Simulation summary

| crystal | symmetry | case | functional | remark | result | expt. |
|---|---|---|---|---|---|---|
| CdO (cadmium oxide) | R3m, No. 160 | - | DFT (PBEsol) | without LO-TO splitting | ω_max(Γ) 448 cm⁻¹ | CdO (rocksalt, Fm-3m): highest zone-centre phonon = 262 cm⁻¹ (infrared measurements) |
| BaMgSe₂O₆ | R-3, No. 148 | - | HSE06 hybrid DFT | - | E_f -1.78 eV atom⁻¹ | - |
| MgPbSi₂Sb₄ | I-4, No. 82 | lattice fixed to that of MgCdSi₂Sb₄ | DFT-LDA | - | electronic density of states near the Fermi level (within about 0.2 eV) 0.416 states/eV per atom | - |
| Sb₄Se₄BrCl₃ | Cm, No. 8 | - | r²SCAN+D3(BJ) | - | average bond length from Cl to its 3 closest atoms 2.883 Å; average bond length from Br to its 3 closest atoms 3.012 Å | - |
| AgCuSc2Se4 | I-4 | at 4 GPa | PET-OMAD-S+D3(BJ) (machine-learned potential) | - | cell volume per atom 22.8 Å^3/atom | - |
| Ni₂AuCu | Cmmm, No. 65 | - | WC | without LO-TO splitting | ω_max(Γ) 277 cm⁻¹ | - |
| La₅Nb₂O₁₂ | C2/m, No. 12 | - | HSE06 hybrid DFT | doubtful: a missing or small moment may come from starting with too little spin, or none | calculated energy band gap 0.00 eV | - |
| Ga₂SbSe | P4/mmm, No. 123 | - | DFT (PBEsol) | - | lowest zone-center optical phonon frequency (negative if imaginary) -58.76 cm⁻¹ | - |
| K₂MnCl₄Br₂ | I4/mmm, No. 139 | - | AM05+U+SOC | - | maximum atom-resolved spin moment 3.505 Bohr magnetons; max. abs. orbital moment on a single atom 0.003 Bohr magnetons | - |
| IrCd₂ | Fm-3m, No. 225 | - | N12 | - | electronic density of states near the Fermi level (within about 0.2 eV) 0.429 states/eV per atom; Fermi velocity averaged over the Fermi surface 5.998 10⁵ m/s; Voigt–Reuss–Hill shear modulus 26.25 GPa; E_VRH 72.39 GPa; C11 132.6 GPa; C12 83.17 GPa | - |
| HfRu₂P₂ | I4/mmm, No. 139 | - | r²SCAN+rVV10 | doubtful: it includes the strain energy of another functional's geometry | E_f -0.85 eV atom⁻¹ | - |
| Nb₂Ti₂GeSi | P4mm, No. 99 | - | DFT (PBEsol) | - | electronic density of states near the Fermi level (within about 0.2 eV) 0.634 states/eV per atom | - |
| Mg₂CdZn₂S₅ | I-4m2, No. 119 | -1.5% equibiaxial strain in (001) | DFT (PBEsol) | - | total (electronic + ionic) dielectric constant 8.1 | - |
| V₃B₄ | Immm, No. 71 | -1% uniaxial deformation along [100] | HISS | - | electronic density of states near the Fermi level (within about 0.2 eV) 0.263 states/eV per atom; elastic strain energy 1.808 meV/atom; uniaxial stress σ (positive in tension) -7.087 GPa | - |
| Nb₃Cu | Pm-3n, No. 223 | - | r2SCAN meta-GGA | - | crystal density 8.567 g/cc; average nearest-neighbor distance 2.625 Å; lattice parameter a 5.100 Å; average Cu-site bond length (12 nearest neighbors) 2.851 Å | - |
| RhPtZnCd | Pmmm, No. 47 | - | r2SCAN meta-GGA | - | cell volume per atom 15.3 Å^3/atom | - |